First-principles data

formula & space group & case & functional & remark & result & experiment \\
\hline
In2Al3P5 & I-4m2 & - & DFT-PBEsol & - & V/N 22.3 Å³/atom & - \\
AsGa8P7 & R3m & - & DFT-PBEsol & - & E_form -0.39 eV per atom & - \\
ZnSnS3 & R-3 & - & DFT-HSE06 & - & computed direct gap Eg,dir 2.321 eV & - \\
B2CSe & I-42d & - & DFT-HSE06 & - & computed direct gap Eg,dir 1.589 eV; directional harmonic mean hole mass ⟨1/mh*⟩⁻¹ 0.333 m_e & - \\
HgSiF6 & R-3 & on the lattice of HgGeF6 & DFT-PBEsol & - & frequency of the lowest Γ-point optical mode (negative values denote imaginary frequencies) 84.95 cm^-1 & - \\
Mg6ZnSi & Pm-3 & - & DFT-HSE06 & - & computed bandgap energy 0.00 eV & - \\
CsI6Pb2Rb & Pmn2_1 & - & HLE17 & doubtful & directional harmonic mean hole mass ⟨1/mh*⟩⁻¹ 1.056 m_e & - \\
wurtzite MgSe & - & +1.5% biaxial strain parallel to (11-20) & r²SCAN+rVV10 & - & strain energy 2.695 meV/atom; average in-plane stress (σxx + σyy)/2 (tensile > 0) 1.121 GPa & - \\
FeIr3Rh & Cm & - & DFT-PBEsol & not the ground state & V/N 13.4 Å³/atom & - \\
Rh2TaV & P4/mmm & - & DFT-HSE06 & - & V/N 14.4 Å³/atom & - \\
Al3AsNP & P3m1 & +2% [1-100] uniaxial strain, lateral dimensions fixed & r²SCAN+D4 & - & strain energy 2.899 meV/atom; σ_uniaxial (tensile > 0) 2.429 GPa & - \\
wolframite-type MgO4W & - & -0.8% biaxial strain parallel to (001) & DFT-PBEsol & - & V/N 10.8 Å³/atom & unstrained MgO4W (P2/c): volume 11.00 Å³/atom (diffraction) \\
Li4Mg3ZnAs4 & P-43m & - & PET-MAD-S 1.6 (machine-learned potential) & - & transverse wave speed cT in a polycrystalline solid 3.509 km/s; Debye temperature from elastic wave velocities 432.1 K & - \\
BaCa4Te5 & I4/mmm & in the Ca4PbTe5 lattice & DFT-PBEsol & doubtful & low-frequency dielectric constant 13.2 & - \\
MoNi & Pmma & - & DFT-r2SCAN & - & N(E) within ~0.2 eV of EF 0.846 states/eV per atom & - \\
InTeZr & P4/nmm & - & DFT-r2SCAN & - & V/N 30.2 Å³/atom & - \\
Ag2GeTe4Zn & I-4 & - & r²SCAN+rVV10 & doubtful: it includes the strain energy of another functional's geometry & E_form -0.18 eV per atom & - \\
Cd2HgMg2S6Zn & Cm & - & WC & - & ΔE_mix vs. Cm Cd2Hg3ZnS6 and Cm Cd2Mg3ZnS6 -2.597 meV/atom & - \\
HfMoSn2S8 & C2/m & at 0.5 GPa & DFT-PBEsol & - & frequency of the lowest Γ-point optical mode (negative values denote imaginary frequencies) -57.95 cm^-1 & - \\
As2Lu3S & P-3m1 & in the Sc3As2S lattice & mBEEF & - & computed bandgap energy 0.00 eV & - \\
PtRhVW & Pmmm & - & PET-OMat-S (machine-learned potential) & - & frequency of the lowest Γ-point optical mode (negative values denote imaginary frequencies) 86.95 cm^-1 & - \\
Pb2Zn2SeSTe2 & Pm & - & DFT-r2SCAN & without LO-TO splitting & highest Γ-point phonon frequency 279 cm^-1 & - \\
AgI5Zn2 & P1 & at p = 4.5 GPa & DFT-HSE06 & - & computed bandgap energy 3.15 eV & - \\
CLaRh2Si2 & I4/mmm & - & DFT-PBEsol & - & N(E) within ~0.2 eV of EF 0.455 states/eV per atom; Hill-averaged shear modulus GH 65.90 GPa; aggregate Young's modulus Y (VRH) 175.4 GPa; C11 233.5 GPa; C12 139.3 GPa; C13 129.1 GPa & - \\